1. Sc2GaN3, film with its surfaces parallel to the (10-10) planes, ~8 Å thick ({211} of the parent cubic lattice): WC calculated bandgap 0.81 eV
2. Sn2Si4C5Ge (Cm, No. 8): PBEsol density of states within about 0.4 eV of the Fermi energy 0.130 states/eV per atom
3. WZr2TiN4 (P4/mmm): PBE V/N 11.0 Å^3/atom
4. CuInPI (R3m, No. 160), (11-20) surface, 10.3 Å slab: PBEsol calculated direct gap Eg,dir 0.892 eV
5. ordered Mg0.5Zn0.5O (Cm, No. 8): PBEsol cell parameter a 11.71 Å, b lattice parameter 3.269 Å, c-axis length 7.656 Å
6. Al2AsBi (P3m1, No. 156), (11-20) surface, 10.7 Å slab: PBE mean NN distance 2.539 Å, geometric slab thickness excluding atomic radii 9.581 Å, shortest interatomic distance 2.436 Å
7. NbPt2Si3 (Pmc2_1, No. 26), Hf replacing Nb, 1 out of 4: PBEsol density of states within about 0.4 eV of the Fermi energy 0.332 states/eV per atom
8. Fe2GeSi (P21): LDA magnetic moment 0.51 μB per atom [measured: FeSi0.5Ge0.5 (alloy, cubic FeSi type, P213): saturation moment per atom 0.1 μB (polycrystal, 5 K, spontaneous moment, SQUID magnetometry)]
9. perovskite-type rubidium niobate (Amm2, No. 38), neutral vacant O site (next to 1 Nb), calculated in a cell of 30 atoms: PBEsol largest displacement magnitude among host-lattice atoms 0.384 Å
10. Sn2GeSiO8 (P2/m, No. 10): r2SCAN V/N 10.3 Å^3/atom
11. SrLaPd4As4 (C2/m, No. 12): PBEsol density of states within about 0.2 eV of the Fermi energy 0.380 states/eV per atom
12. ordered Sn0.5Ge0.5 (Cm, No. 8): BLYP density of states within about 0.4 eV of the Fermi energy 0.159 states/eV per atom
13. cubic perovskite lithium barium fluoride: PBE calculated bandgap 6.67 eV [measured: optical gap 10.08 eV (single crystal, VUV absorption edge)]
14. Cu3Se2 (Cmm2, No. 35), P replacing Se (8-fold site), 1 out of 12: PET-OMAD-S (machine-learned potential) substitution energy 0.25 eV
15. W (tungsten), film with its surfaces parallel to the (110) planes, ~11 Å thick, outermost W replaced by Nb: PBE vacuum work function 4.56 eV
16. D0a MoNi3: PW91 density of states within about 0.2 eV of the Fermi energy 0.750 states/eV per atom
17. ScGe2SbS5 (P3m1): r2SCAN+rVV10 cell parameter a 3.796 Å, c-axis length 15.31 Å, mass per unit volume 4.104 g/cm^3, mean NN distance 2.616 Å, average interlayer spacing 15.31 Å
18. Sr2TeSe (P4/mmm): PBE shear modulus (VRH average) 24.67 GPa, modulus of elasticity (Hill average) 60.68 GPa, ν_VRH 0.230, vL (polycrystal) 3.933 km/s, isotropic aggregate VS 2.329 km/s, ΘD (elastic) 235.1 K
19. GaAlAsSb (Pmm2, No. 25), Zn replacing Ga, 1 out of 8: PBE (remark: doubtful) substitution energy 0.46 eV
20. MgNi2O4 (I41/a): rSCAN largest local magnetic moment (spin contribution) 0.850 μ_B
21. theta-tantalum nitride: rev-vdW-DF2 density of states within about 0.2 eV of the Fermi energy 0.031 states/eV per atom
22. ordered Ga0.5Al0.5N (R-3m, No. 166): PET-OMat-S (machine-learned potential) V/N 9.1 Å^3/atom
23. InBPAs (P3m1, No. 156), neutral antisite As on the P sublattice, 36-atom supercell, referenced to the pure elements: MACE-MPA-0 (machine-learned potential) formation energy E_f 0.47 eV
24. ordered Sc0.5In0.5N (R-3m, No. 166): PBEsol0 calculated bandgap 3.81 eV
25. ZrPtP2F2 (Pm), sheet, 2 layers: rev-vdW-DF2 cleavage energy Ecl 0.29 J/m2
26. Li2ClF (P4/mmm, No. 123): AM05 E_form -2.29 eV atom⁻¹
27. Co5Os (R32, No. 155): optB88-vdW (remark: doubtful: it includes the strain energy of another functional's geometry) E_form 0.08 eV atom⁻¹
28. LaMnSi2 (Cmcm, No. 63), (001) surface, 4.0 Å slab: PBEsol mean NN distance 2.542 Å, geometric slab thickness excluding atomic radii 2.131 Å, shortest interatomic distance 2.374 Å
29. Ga2NAs (P3m1), neutral As interstitial, 32-atom cell, from the pure elements: MACE-MPA-0 (machine-learned potential) formation energy E_f 2.44 eV
30. ordered GaSe0.75S0.25 (P3m1, No. 156), neutral Li interstitial, 32-atom supercell, referenced to the pure elements: PBEsol+D3(BJ) (remark: doubtful: it includes the strain energy of another functional's geometry) formation energy E_f -0.53 eV
31. Hf2ZrTiN4 (P2/m), O substituting for N (next to 3 Hf, 2 Ti and 1 Zr), 25% O: WC density of states within about 0.4 eV of the Fermi energy 0.357 states/eV per atom
32. ZnLa2P2Te (P-6m2, No. 187), (11-20) surface, 4.6 Å slab: RPBE calculated bandgap 1.29 eV